DFT results

## orthorhombic AlPt3Fe2(010) surface [Cmmm, No. 65], film 17.5 angstroms in thickness
vdW-DF-C09 results
net moment: 1.1 μB per atom

## LaTiMnB2 [F222]
BLYP results
net moment: 0.3 μB per atom

## orthorhombic Ga6NiCo5 [Cmmm, No. 65]
DFT-PBEsol results
net moment: 0.1 μB per atom

## cubic FeCrTa2 [Pm-3m, No. 221]
DFT-PBEsol results
remark: doubtful
net moment: 0.0 μB per atom

## monoclinic Rh6IrFe2 [C2/m, No. 12]
DFT-PBEsol results
net moment: 0.6 μB per atom

## FeCo4Ni8 [C2/m], (100) surface, 11.6 Å film
DFT-PBEsol results
net moment: 1.1 μB per atom

## MnFeAl2 [Fm-3m]
DFT (LDA) results
net moment: 0.6 μB per atom
experiment: MnFeAl2 (alloy, Pm-3m): saturation moment per atom 0.44 μB (2 K, SQUID)

## tetragonal Al2CoRu2(001) surface [I4/mmm, No. 139], film 21.1 angstroms in thickness
DFT (r2SCAN) results
net moment: 0.7 μB per atom

## tetragonal Al5CoIr4(110) surface [P4/mmm, No. 123], film 6.3 angstroms in thickness
DFT (r2SCAN) results
net moment: 0.1 μB per atom

## FeCoPt2 [I4/mmm], (100) surface, 3.8 Å film
PBEsol+SOC results
net moment: 1.5 μB per atom

## tetragonal Bi2NiO6(001) surface [P4_2/mnm, No. 136], film 4.9 angstroms in thickness
PBEsol+SOC results
net moment: 0.2 μB per atom

## hexagonal AlCrTi4N2(11-20) surface [P-6m2, No. 187], film 5.9 angstroms in thickness
DFT-PBEsol results
remark: doubtful
net moment: 0.1 μB per atom